Calculated properties

- Zr4C3N [Pm-3m]: PBE Poisson's ratio (Hill) 0.200, polycrystalline longitudinal sound velocity 8.294 km/s, polycrystalline transverse sound velocity 5.081 km/s, elastic Debye temperature θD 713.3 K
- A15 trichromium silicide: PBE Poisson's ratio (Hill) 0.239, polycrystalline longitudinal sound velocity 8.264 km/s, polycrystalline transverse sound velocity 4.841 km/s, elastic Debye temperature θD 708.2 K; vs measured: Poisson's ratio 0.286; Cr3Si (Pm-3n): Debye temperature 439 K (film, Bloch-Grüneisen fit with parallel resistor, resistivity fit)
- rock-salt SrTe [Fm-3m]: PBE Poisson's ratio (Hill) 0.241, polycrystalline longitudinal sound velocity 3.553 km/s, polycrystalline transverse sound velocity 2.074 km/s, elastic Debye temperature θD 203.7 K
- TiNbRu2 [Fm-3m]: r2SCAN Poisson's ratio (Hill) 0.347, polycrystalline longitudinal sound velocity 6.113 km/s, polycrystalline transverse sound velocity 2.955 km/s, elastic Debye temperature θD 399.9 K
- cubic barium titanium oxide [Pm-3m]: LDA Poisson's ratio (Hill) 0.236, polycrystalline longitudinal sound velocity 7.577 km/s, polycrystalline transverse sound velocity 4.455 km/s, elastic Debye temperature θD 637.0 K; vs measured: BaTiO3 (P4mm): Poisson's ratio 0.31 (polycrystal), longitudinal speed of sound 5.65 km/s (293 K, sample density 5.5 g/cm3), transverse speed of sound 2.9 km/s
- titanium orthosilicate (TiSiO4) [F-43m], with the lattice vectors of SnSiO4: PBEsol Poisson's ratio (Hill) 0.326, polycrystalline longitudinal sound velocity 8.436 km/s, polycrystalline transverse sound velocity 4.284 km/s, elastic Debye temperature θD 507.0 K
- luzonite Al0.25Ga0.75As [P-43m]: PBEsol+D3 Poisson's ratio (Hill) 0.260, empirical Vickers hardness estimate 6.303 GPa, polycrystalline longitudinal sound velocity 5.127 km/s, polycrystalline transverse sound velocity 2.921 km/s, elastic Debye temperature θD 341.2 K
- TaV2 Laves phase [Fd-3m]: r2SCAN Poisson's ratio (Hill) 0.438, polycrystalline longitudinal sound velocity 4.817 km/s, polycrystalline transverse sound velocity 1.602 km/s, elastic Debye temperature θD 220.5 K; vs measured: Poisson's ratio 0.375 (300 K, resonant ultrasound spectroscopy), Debye temperature 295 K (polycrystal, from elastic constants, resonant ultrasound spectroscopy)
- dicesium sodium yttrium hexachloride (Cs2NaYCl6) [Fm-3m]: PBE Poisson's ratio (Hill) 0.268, polycrystalline longitudinal sound velocity 3.194 km/s, polycrystalline transverse sound velocity 1.798 km/s, elastic Debye temperature θD 187.0 K
- pyrite-type PtSb2 [Pa-3]: PBEsol Poisson's ratio (Hill) 0.281, polycrystalline longitudinal sound velocity 4.354 km/s, polycrystalline transverse sound velocity 2.402 km/s, elastic Debye temperature θD 282.4 K; vs measured: Debye temperature 325 K (single crystal, 300 K, calorimetric, approximate, heat capacity)
- La3Pb [Pm-3m]: PBEsol Poisson's ratio (Hill) 0.276, polycrystalline longitudinal sound velocity 3.071 km/s, polycrystalline transverse sound velocity 1.709 km/s, elastic Debye temperature θD 180.5 K
- B1 caesium fluoride: LDA Poisson's ratio (Hill) 0.341, polycrystalline longitudinal sound velocity 3.116 km/s, polycrystalline transverse sound velocity 1.530 km/s, elastic Debye temperature θD 176.0 K; vs measured: Poisson's ratio 0.318 (Voigt-Reuss-Hill average of Haussühl's measured elastic constants), Debye temperature 245 K (from measurements near half the Debye temperature)